Calculated properties

tetragonal Cs<sub>2</sub>KFeF<sub>6</sub> (P4/mmm, #123) was studied in r²SCAN+U, where its computed bandgap equals 2.40 eV.
orthorhombic DyI<sub>3</sub> (Cmcm, #63) was studied in HSE06 hybrid DFT (remark: 4f levels left out), where its computed bandgap equals 2.51 eV.
Within HSE06 hybrid DFT, tetragonal Ag<sub>2</sub>AlBS<sub>4</sub> (I-4, #82) is found to have a computed bandgap of 3.23 eV.
Within r²SCAN+rVV10, LuBiCd2O6 (R-3) is found to have a computed bandgap of 1.58 eV.
Within r2SCAN meta-GGA, CaCr3O4 (Pm-3n) is found to have a computed bandgap of 1.12 eV.
monoclinic Sr<sub>4</sub>HfRu<sub>3</sub>O<sub>12</sub> (P2<sub>1</sub>/c, #14) was studied in r2SCAN meta-GGA, where its computed bandgap equals 0.13 eV.
monoclinic NaAl(SO<sub>4</sub>)<sub>2</sub> (C2/m, #12) was studied in G0W0 with spin-orbit coupling, where its computed bandgap equals 9.71 eV.
orthorhombic Ag<sub>2</sub>PbGeS<sub>4</sub> (Pmn2<sub>1</sub>, #31) was studied in r2SCAN meta-GGA, where its computed bandgap equals 1.85 eV. Measurements on Ag2PbGeS4 (Ama2) find a band gap of 1.82 eV (absorption onset).
Within r2SCAN meta-GGA, MgCoSi (P4122) is found to have a computed bandgap of 0.00 eV.
Within HSE06 hybrid DFT, Cs2P4S11 (P1) is found to have a computed bandgap of 2.48 eV.
Within HSE06 hybrid DFT, trigonal Ba<sub>2</sub>SnCl<sub>6</sub> (P31m, #157) is found to have a computed bandgap of 4.43 eV.
Within HSE06 hybrid DFT, monoclinic ThOF<sub>2</sub> (P2<sub>1</sub>/m, #11) is found to have a computed bandgap of 7.16 eV.